Calculated properties

TaAgK2S4 (Fddd, #70); PBE; hole mass (harmonic mean over directions): 1.480 m_e
HfSiC2 (P6_3mc, #186); mBJ; theoretical smallest direct gap: 1.767 eV
Sn2NiCo (P-3m1, #164); MACE-MPA-0 (machine-learned potential); shear modulus (Hill average): 40.42 GPa; Young's modulus (Hill average): 108.3 GPa; elastic constant C11: 156.3 GPa; elastic constant C12: 105.0 GPa; elastic constant C13: 90.49 GPa; elastic constant C33: 138.0 GPa
calcite-type NaNO3, biaxial ε_∥ = -3%, (0001) plane; PET-MAD-S 1.6 (machine-learned potential); energy relative to the unstrained cell: 5.378 meV/atom; mean in-plane stress, positive in tension: -2.462 GPa
RuS2 (P-3m1); LDA; volume: 16 Å³ per atom [experiment: RuS2 (Pa-3): volume 14.72 Å³/atom (diffraction)]
Mo2NbN3 (P-6m2, #187), biaxial ε_∥ = -1%, (10-10) plane; PBEsol; density of states within about 0.4 eV of the Fermi level: 0.418 states/eV per atom; energy relative to the unstrained cell: 4.573 meV/atom; mean in-plane stress, positive in tension: -7.193 GPa
PtCrK4F12 (R-3m, #166); PW91 (remark: doubtful: it includes the strain energy of another functional's geometry); energy of formation: -2.5 eV per atom
LuAgSe2 (P212121); r2SCAN; volume: 24 Å³ per atom
TiO2 (Fd-3m, #227); GW (G0W0@PBE); theoretical band gap: 5.5 eV [experiment: TiO2 (TiO2(B)): band gap 3.0 eV (n-type)]
AlInSe3 (P6_3/mmc, #194), at the lattice parameters of InAlS3; PET-OMat-S (machine-learned potential); elastic constant C11: 142.6 GPa; elastic constant C12: 143.8 GPa; elastic constant C13: 85.94 GPa; elastic constant C33: 216.4 GPa; elastic constant C44: 44.65 GPa
Zr3Hf3C4 (P3m1, #156); PBEsol; volume: 15 Å³ per atom
Fe3CoPd3 (Cm); PET-OMat-S (machine-learned potential); volume: 13 Å³ per atom
Ruddlesden-Popper ZrSr2O4; WC; theoretical smallest direct gap: 3.221 eV
BiFeTa2O8 (Cm), +1% uniaxial strain along [010]; PBE+U; largest spin moment on one atom: 4.224 μB
CdZnSSe (R3m), +1% biaxial strain in the (0001) plane; PBEsol; lattice constant a: 4.056 Å; lattice constant c: 19.98 Å; density: 5.055 g/cm³; mean distance to the nearest neighbour: 2.448 Å; shortest distance from Zn to its first shell of neighbours: 2.426 Å; longest distance from Zn to its first shell of neighbours: 2.432 Å
Cd4SiS6 (Cc), +1.5% shear strain between [010] and [001]; PBE+D4; hole mass (harmonic mean over directions): 1.331 m_e
Pt2FeCrP2 (P-62m, #189); PET-OMat-S (machine-learned potential); volume: 14 Å³ per atom
Ba2OCl2 (Cmmm); SevenNet-0+D3(BJ) (machine-learned potential); energy of formation: -2.7 eV per atom
ZrSSe, isolated sheet; HSE06@PBE; theoretical smallest direct gap: 2.316 eV
WCrO6 (P4/mmm); PBEsol; density of states within about 0.2 eV of the Fermi level: 0.429 states/eV per atom
InScO3 (P63/mmc); SCAN; theoretical band gap: 2.6 eV
ZnSiO3 (R32, #155); PBEsol (remark: without LO-TO splitting); top optical phonon: 795 cm⁻¹
Sn2GeSeTe2 (P-3m1, #164); LDA; energy of formation: -0.3 eV per atom
ReMo3S8 (P-6m2, #187); GFN1-xTB (tight binding) (remark: doubtful: it relaxed to a cell whose proportions differ from the given one's by over 8%); volume: 18 Å³ per atom
cubic PbTiO3 (Pm-3m); GW (G0W0@PBE); theoretical smallest direct gap: 2.828 eV
Ga3ScO6 (Cm, #8), (001) in-plane biaxial strain of +3%, no out-of-plane cell relaxation; PBEsol (remark: doubtful); hole mass (harmonic mean over directions): 1.050 m_e
ZrGe2SiO8 (C2, #5), biaxial ε_∥ = +3%, (001) plane; SevenNet-l3i5 (machine-learned potential); volume: 20 Å³ per atom
ZnCdS2 (R3m, #160); LDA; lowest optical phonon at the zone centre (negative if imaginary): 49.41 cm⁻¹
BaFe2V2O9 (Cmc21); r2SCAN; largest spin moment on one atom: 3.950 μB
berndtite (SnS2) (P-3m1, #164); HSE06; theoretical band gap: 1.9 eV [experiment: band gap 2.21 eV (CdI2 type, single crystal, 300 K, indirect, allowed transitions, optical absorption)]
Ag4Cl3Br (P4/mmm); PBEsol; energy of formation: -0.3 eV per atom
Bi2VCr (P-3m1, #164), (0001) in-plane biaxial strain of +1.6%, no out-of-plane cell relaxation; PBE; density of states within about 0.2 eV of the Fermi level: 0.890 states/eV per atom; spin polarisation near the Fermi level: 62.35 %; largest spin moment on one atom: 3.071 μB